Calculated properties

We ran GFN1-xTB (tight binding) on ZrSi2N4 [Pm] (uniaxial [010] strain of -1.2%) (remark: doubtful) and found that its mean electron effective mass is 2.88 m_e.
We ran MACE-MPA-0 (machine-learned potential) on GeTiO2Te [I4mm] (remark: doubtful: it relaxed to a cell whose proportions differ from the given one's by over 8%) and found that its bulk modulus is 52 GPa.
When PbCaHf2O6 [P4/mmm] (at 3 GPa) is calculated with GGA-PBEsol, the mean electron effective mass is 0.62 m_e.
Experiment gives SnSSe (alloy, P-3m1) a band gap of 1.59 eV (nanostructure, diffuse reflectance). We ran revPBE on SnSSe [R3m] (uniaxial [1-100] strain of +1.6%) and found that its theoretical band gap is 0.58 eV.
When WTa3O8 [Pmmm] (+1.6% uniaxial strain along [100]) is calculated with PET-MAD-S 1.6 (machine-learned potential), the volume is 11.6 Å³/atom.
We ran LDA on Cu2NiSn [Pm] (under +3% shear between [001] and [010]) and found that its density of states within about 0.2 eV of the Fermi level is 0.431 states/eV per atom, its energy relative to the unstrained cell is 1.927 meV/atom and its shear stress is 1.625 GPa.
When Cs2Pt3S2Se2 [Fmm2] (uniaxial [100] strain of -1.5%) is calculated with GGA-PBEsol, the lattice constant a is 6.410 Å, the lattice constant b is 11.17 Å, the lattice constant c is 13.76 Å, the density is 7.234 g/cm³, the mean distance to the nearest neighbour is 2.679 Å and the shortest distance from Pt to its first shell of neighbours is 2.340 Å.
In experiments on WN (P-6m2), the volume is 10.23 Å³/atom (diffraction). When WN [P63/mmc] is calculated with SevenNet-0 (machine-learned potential), the volume is 10.4 Å³/atom.
When ordered Si0.5Ge0.5 [Pmma] is calculated with AM05, the theoretical smallest direct gap is 0.538 eV.
When unstrained WO3 (monoclinic, P21/c) is measured, the band gap is 2.79 eV (powder, sheet-like crystals with predominant {002} facets). When WO3 [Pm-3m] (-3% uniaxial strain along [110]) is calculated with r²SCAN, the theoretical band gap is 0.59 eV.
We ran HSE on ordered TiNCl0.5Br0.5 [Pmm2] (-0.75% equibiaxial strain in (001)) and found that its theoretical band gap is 1.58 eV.
We ran r²SCAN on YAl2Ge2 [P-3m1] and found that its density of states within about 0.2 eV of the Fermi level is 0.286 states/eV per atom.
We ran GGA-PBEsol on ordered Sn0.25Ge0.75 [P3m1] (uniaxial [0001] strain of -1.2%) and found that its lattice constant a is 4.179 Å, its lattice constant c is 13.50 Å, its density is 5.475 g/cm³, its mean distance to the nearest neighbour is 2.515 Å, its shortest distance from Ge to its first shell of neighbours is 2.450 Å and its longest distance from Ge to its first shell of neighbours is 2.643 Å.
When ordered SnSSe0.25Te0.75 [Pm] is calculated with PBE+D3(BJ), the formation energy is -0.20 eV/atom.
We ran r²SCAN on Mo6SbS8 [R-3] and found that its lattice constant a is 9.250 Å, its lattice constant c is 11.22 Å, its density is 5.715 g/cm³, its mean distance to the nearest neighbour is 2.428 Å, its shortest distance from S to its first shell of neighbours is 2.396 Å and its longest distance from S to its first shell of neighbours is 2.664 Å.
When Fe5Cu4Pt [P4/mmm] is calculated with PET-OMat-S (machine-learned potential), the volume is 12.3 Å³/atom.
When GeSiO4 [I41/a] (on the lattice of SnSiO4) is calculated with GGA-PBEsol, the theoretical smallest direct gap is 1.013 eV.
When ordered Hf0.5Ti0.5O2 [P21] is calculated with PET-MAD-S 1.6+D3(BJ) (machine-learned potential), the volume is 10.5 Å³/atom.
We ran LDA on a 2D sheet of VTe2 (remark: doubtful) and found that its work function is 4.88 eV.
When a sheet of ZrS2 (-1% biaxial strain in its plane) is calculated with GGA-PBEsol, the electron affinity is 5.39 eV.
We ran rev-vdW-DF2 on TaAg3 [Pm-3m] (uniaxial [111] strain of -3%) and found that its theoretical band gap is 0.00 eV.
When BePd (Pm-3m) is measured, the volume is 11.13 Å³/atom (diffraction). When B2 BePd [Pm-3m] is calculated with GGA-PBE, the volume is 11.3 Å³/atom.
As measured, AlAs (F-43m) has a Poisson's ratio of 0.27, a microindentation hardness of 4.8 GPa and a longitudinal speed of sound of 5.7 km/s (approximate, derived from GaAs/AlAs superlattice line frequencies with elastic model, along growth axis, Raman folded acoustic phonons). We ran PBE+D4 on WZ AlAs and found that its elastic constant C33 is 151.8 GPa, its elastic constant C44 is 31.39 GPa, its Poisson's ratio (Hill average) is 0.276, its Vickers hardness (empirical estimate) is 5.870 GPa, its longitudinal speed of sound in a polycrystal is 5.810 km/s and its transverse speed of sound in a polycrystal is 3.234 km/s.
We ran GGA-PBE on InAlO3 [R3c] (+4.5% (0001) biaxial strain, out-of-plane dimension fixed) and found that its theoretical band gap is 1.71 eV.